Computed values

Compound; Symmetry; experimental value; Theory; Result
CdGe2Na2S6; Cc, no. 9; -; PBE+D3; "unit-cell parameter a 7.205 angstrom; cell parameter along the b axis 12.610 angstrom; cell parameter along the c axis 11.529 angstrom; beta 98.48 deg"
BaMn2Sb2; I4/mmm, no. 139; a = 4.397, c = 14.33 Å (tetragonal ThCr2Si2-type, single crystal, 300 K, single-crystal XRD); r2SCAN; "unit-cell parameter a 4.428 angstrom; cell parameter along the c axis 14.391 angstrom"
alpha-Al2O3; R-3c; a = 4.758 Å (sapphire); BEEF-vdW; "unit-cell parameter a 4.813 angstrom; cell parameter along the c axis 13.124 angstrom"
sulvanite (Cu3S4V); -; a = 5.38 Å (H2_4, diffraction); PBE0; unit-cell parameter a 5.452 angstrom
α-Cd3P2; -; a = 8.75 Å (tetragonal); r²SCAN+rVV10; "unit-cell parameter a 8.747 angstrom; cell parameter along the c axis 12.270 angstrom"
α-Bi2Te3; -; a = 4.38, c = 30.57 Å; revTPSS; "unit-cell parameter a 4.383 angstrom; cell parameter along the c axis 31.498 angstrom"
KO10V4; Cmcm, no. 63; a = 3.678, b = 11.612, c = 18.633 Å (diffraction, on the paper's own axes); r²SCAN+D4; "unit-cell parameter a 3.639 angstrom; cell parameter along the b axis 11.463 angstrom; cell parameter along the c axis 18.829 angstrom"
HoB2; P6/mmm; a = 3.281, c = 3.813 Å (AlB2 type, polycrystal, X-ray diffraction); revPBE; "unit-cell parameter a 3.298 angstrom; cell parameter along the c axis 3.851 angstrom"
rock salt ClRb; Fm-3m, no. 225; a = 6.54 Å (rock salt, 298 K); PBEsol; unit-cell parameter a 6.543 angstrom
otavite (CdCO3); R-3c; a = 4.92, c = 16.295 Å (powder XRD); r²SCAN+D3; "unit-cell parameter a 4.941 angstrom; cell parameter along the c axis 16.173 angstrom"
BrLaO; P4/nmm, no. 129; a = 4.145, c = 7.359 Å (PbFCl type); HSE06; "unit-cell parameter a 4.081 angstrom; cell parameter along the c axis 8.274 angstrom"
t-O2Zr; -; a = 5.11 Å (tetragonal, face-centred fluorite-type cell); r²SCAN0; "unit-cell parameter a 3.581 angstrom; cell parameter along the c axis 5.180 angstrom"
orthorhombic GePt; -; a = 5.732, b = 3.701, c = 6.088 Å (diffraction, on the paper's own axes); r²SCAN+D3; "unit-cell parameter a 5.741 angstrom; cell parameter along the b axis 3.694 angstrom; cell parameter along the c axis 6.094 angstrom"
C14 Fe2Nb; -; a = 4.834, c = 7.88 Å (hexagonal); PBE+D3; "unit-cell parameter a 4.721 angstrom; cell parameter along the c axis 7.780 angstrom"
Ir3La; R-3m, no. 166; a = 5.32, c = 26.34 Å (rhombohedral PuNi3 type, hexagonal setting, diffraction); PBE; "unit-cell parameter a 5.409 angstrom; cell parameter along the c axis 26.702 angstrom"
In3Pd2; P-3m1, no. 164; a = 4.535, c = 5.512 Å (D5_13); revPBE+D3; "unit-cell parameter a 4.528 angstrom; cell parameter along the c axis 5.522 angstrom"